Calculated properties

Calculations on LuCo3Ag2 [#191] with PBEsol yield a density of 10.33 g/cm³, a mean distance to the nearest neighbour of 2.570 Å, a lattice constant a of 4.926 Å, a lattice constant c of 4.341 Å and a mean distance from the Lu site to its 18 nearest neighbours of 3.137 Å.
With PET-OMat-S (machine-learned potential), we obtain for Zn2SeTe [#156] a volume of 26.6 Å³ per atom.
Calculations on NaLiS2 [#194] with revTPSS yield a calculated smallest direct gap of 1.114 eV.
Calculations on Ni2LiAg3H4 [#38] with PBE yield a volume of 10.4 Å³ per atom.
With PBE, we obtain for hafnium germanate [#65] a hole mass (harmonic mean over directions) of 1.738 m_e, a shear modulus (Hill average) of 110.2 GPa, a Young's modulus (Hill average) of 281.0 GPa, a transverse speed of sound in a polycrystal of 3.773 km/s and an elastic Debye temperature of 558.0 K.
Calculations on RbAu3Se2 [#164] with vdW-DF-cx (remark: doubtful: it relaxed to a cell whose proportions differ from the given one's by over 8%) yield a formation energy of -0.31 eV per atom.
With rSCAN, we obtain for NaMn2InTe4 [#121] a net magnetic moment of 0.00 μB per atom.
Calculations on LiCdAuSn [#216] (keeping the LiInAuSn lattice) with PBEsol yield a density of states within about 0.2 eV of the Fermi level of 0.282 states/eV per atom.
With PBE, we obtain for Zn5S4Se [Immm] a formation energy of -0.46 eV per atom.
With PBEsol, we obtain for HfNbN2 [#187] a density of 11.41 g/cm³, a mean distance to the nearest neighbour of 2.209 Å, a lattice constant a of 3.023 Å, a lattice constant c of 5.505 Å and a mean distance from the Nb site to its 6 nearest neighbours of 2.195 Å.
With PBE+D3, we obtain for InGa3Se4 [#8] (uniaxial [100] strain of +2.25%) a mean electron effective mass of 0.11 electron masses.
Calculations on TlInClBr [#99] (uniaxial [001] strain of +1%) with PET-OMat-S (machine-learned potential) yield a volume of 31.9 Å³ per atom.
With PBE+D3(BJ), we obtain for Cd2PI [R3m] (-1% biaxial strain in the (0001) plane) a strain normal to the (0001) plane of 0.590 %.
With PBEsol, we obtain for PrPt4In [#216] a net magnetic moment of 0.33 μB per atom.
With PBEsol, we obtain for Ga5AlAs6 [P3m1] a density of 5.022 g/cm³, a mean distance to the nearest neighbour of 2.451 Å, a lattice constant a of 3.994 Å, a lattice constant c of 19.75 Å and a mean distance from the As site to its 4 nearest neighbours of 2.453 Å.
With GFN1-xTB (tight binding), we obtain for gray tin (elemental tin) (uniaxial [001] strain of -0.8%) an energy relative to the unstrained cell of 0.239 meV/atom and a uniaxial stress, positive in tension of -0.267 GPa.
Calculations on CaNi4O8 [R-3m] (-1.2% biaxial strain in the (0001) plane) with PBE yield a lattice constant a of 5.671 Å, a lattice constant c of 16.87 Å, a density of 4.272 g/cm³, a mean distance to the nearest neighbour of 1.939 Å, a shortest distance from Ni to its first shell of neighbours of 1.891 Å and a longest distance from Ni to its first shell of neighbours of 1.983 Å.
Calculations on CsCl-type caesium bromide (at a pressure of 1 GPa) with PBEsol+D3 yield a hole mass (harmonic mean over directions) of 0.937 m_e.
With PET-MAD-S 1.6 (machine-learned potential), we obtain for SrCdF4 [#123] a formation energy of -3.37 eV per atom.
With PBE, we obtain for Zn2Bi [I41/amd] a calculated band gap of 0.00 eV.
Calculations on rocksalt stannous sulfide [#225] with RPBE yield a bulk modulus of 50 GPa. When SnS (Pnma) is measured, the bulk modulus is 36.6 GPa (synchrotron powder XRD under pressure).
Calculations on KEuHfCrO6 [#216] with PBE+U (remark: doubtful) yield a density of states within about 0.2 eV of the Fermi level of 0.483 states/eV per atom and a spin polarisation near the Fermi level of 100 %.
Calculations on a 2D sheet of Sb2SeTe2 (under an in-plane biaxial strain of +1%) with PBE yield a lowest optical phonon at the zone centre (negative if imaginary) of 41.89 cm⁻¹.
Calculations on gallium(III) antimonide (at a pressure of 2 GPa) with PBEsol yield a volume of 27.5 Å³ per atom.